Computed values

DFT (PBE) predicts that the (11-20) surface plane of Mg4GaBi (R-3m, no. 166) (7.0 Å film) (remark: doubtful: it includes the strain energy of another functional's geometry) has a surface energy of 0.66 J/m².
DFT (LDA) predicts that zinc-blende Sn0.5Ge0.5 has a density of states within about 0.4 eV of the Fermi level of 0.098 states/eV per atom.
DFT (PBE) predicts that a W atom occupying a Ta lattice site (WTa) in Li2TaNbS6 (Pmc21, no. 26) (1 in 4) has a substitution energy of 1.79 eV.
PBE+D3(BJ) predicts that ordered In0.5Ga0.5Se (P-6m2, no. 187) has a lattice constant a of 3.894 Å and a lattice constant c of 16.37 Å.
optB88-vdW gives a F atom occupying an O lattice site (FO) (next to 2 Hf) in ordered Hf0.5Zr0.5O2 (P-4m2, no. 115) (1 in 16) a net spin moment of the cell of 0.965 μB and a largest spin moment on one atom of 0.261 μB.
DFT (PBE) predicts that the (11-20) surface plane of TiHfCN (R3m, no. 160) (9.5 Å film) has a density of states within about 0.2 eV of the Fermi level of 0.410 states/eV per atom.
DFT (LDA) predicts that DyAl2 (Fd-3m, no. 227) (remark: doubtful) has a density of states within about 0.4 eV of the Fermi level of 1.751 states/eV per atom and a spin polarisation near the Fermi level of -73.17 %.
DFT (PBE) predicts that the (0 0 1) surface plane of NaBiO2 (C2/c, no. 15) (9.6 Å film) has a surface energy of 0.33 J/m².
r2SCAN+D4 gives a nanosheet of In3TeSeS (Cm, no. 8) (2 layers) a theoretical band gap of 1.37 eV.
DFT (PBEsol) gives a Ge atom occupying a Si lattice site (GeSi) in MnP-type PtSi (25% Ge) a density of states within about 0.4 eV of the Fermi level of 0.246 states/eV per atom.
MACE-MPA-0 (machine-learned potential) predicts that an Ag atom occupying a Cd lattice site (AgCd) in CdAl2HfO6 (P-3m1, no. 164) (1 in 4) has a substitution energy of 2.73 eV.
DFT (PBEsol) gives Zn substituting for In in CuIn2O4 (I41/amd) (1 in 8) a density of states within about 0.4 eV of the Fermi level of 0.548 states/eV per atom, a spin polarisation near the Fermi level of -63.29 %, a net spin moment of the cell of 5 μB and a largest spin moment on one atom of 0.660 μB.
PET-OMat-S+D3(BJ) (machine-learned potential) predicts that GaAlB2N4 (Cm) has an elastic Debye temperature of 994.2 K.
DFT (PBEsol) gives a (11-20)-oriented film of NbN (about 8 Å thick) a density of states within about 0.2 eV of the Fermi level of 0.534 states/eV per atom.
DFT (LDA) predicts that an In atom occupying a Sn lattice site (InSn) (next to 6 Ag and 3 Sc) in ScAgSn (P31m, no. 157) (1 in 9) (remark: doubtful: it includes the strain energy of another functional's geometry) has a substitution energy of 0.19 eV.
DFT (PBE) predicts that ordered NbAs0.5P0.5 (Imm2, no. 44) (remark: doubtful: it includes the strain energy of another functional's geometry) has a formation energy of -0.84 eV per atom.
RPBE predicts that the (1 0 0) surface plane of ordered Sn0.5Si0.5O2 (Pmn21, no. 31) (6.0 Å film) has an ionization potential of 7.24 eV.
PET-OMat-S (machine-learned potential) predicts that the (1 0 0) surface plane of MgAlB4 (Immm, no. 71) (9.1 Å film) has a surface energy of 2.39 J/m².
DFT (PBE) gives a (001) film of TiAl2 (about 12 Å thick, with Ga for the outermost Al) a density of states within about 0.2 eV of the Fermi level of 0.483 states/eV per atom.
In the lab, bulk ScCuS2 (P3m1) shows a smallest direct gap of 2.3 eV (optical absorption). HSEsol gives the (11-20) surface plane of ScCuS2 (P3m1, no. 156) (5.6 Å film) a theoretical smallest direct gap of 2.121 eV.
DFT (PBE) predicts that the (0 0 1) surface plane of B20 FeSi (4.5 Å film) (remark: doubtful) has an ionization potential of 4.69 eV.
Experimentally, GaSe (phase not stated) has an ionisation energy of 5.4 eV. DFT (r2SCAN) predicts that a nanosheet of beta-GaSe (1 layer) has an ionization potential of 6.07 eV.
PET-MAD-S 1.6 (machine-learned potential) predicts that ScGaF6 (R-3, no. 148) has a bulk modulus of 22 GPa.
DFT (LDA) gives a S atom occupying a P lattice site (SP) (site 2 of 6) in AlBP2 (Pm, no. 6) (1 in 12) a theoretical widest gap near the Fermi level of 0.220 eV and a theoretical gap between filled and empty levels of 0.000 eV.
PET-MAD-S 1.6 (machine-learned potential) gives the (1 0 0) surface plane of Ca4P2O (I4/mmm, no. 139) (6.8 Å film) a surface energy of 1.14 J/m².
r2SCAN+SOC predicts that W3Mo2 (Fmmm) has a density of states within about 0.4 eV of the Fermi level of 0.495 states/eV per atom.
MACE-MPA-0 (machine-learned potential) gives Pb6Sn4SeS3Te6 (C2, no. 5) a volume of 31.6 Å³ per atom.
HSE06@PBE predicts that the (1 0 0) surface plane of InGaAlAs3 (Imm2, no. 44) (4.1 Å film) has an electron affinity of 3.40 eV.
DFT (PBE) gives a neutral Si-on-Zn antisite (SiZn) in MgZnSiO4 (Imma, no. 74) (28-atom cell) a theoretical widest gap near the Fermi level of 1.664 eV and a theoretical gap between filled and empty levels of 1.664 eV.
AM05 gives a neutral P interstitial in MoP (P3m1) (36-atom cell) a density of states within about 0.4 eV of the Fermi level of 0.423 states/eV per atom.
DFT (PBE) predicts that ordered AlAs0.6Sb0.4 (R3m, no. 160) has a formation energy of -0.33 eV per atom.
PBE+D3(BJ) gives a Ga atom occupying a Ti lattice site (GaTi) in TiSnSe4 (P3m1, no. 156) (1 in 4) a lattice constant a of 3.724 Å, a lattice constant c of 11.70 Å, a mean distance from the doped site to its 6 nearest neighbours of 2.625 Å and a change in volume per atom of -0.483 %.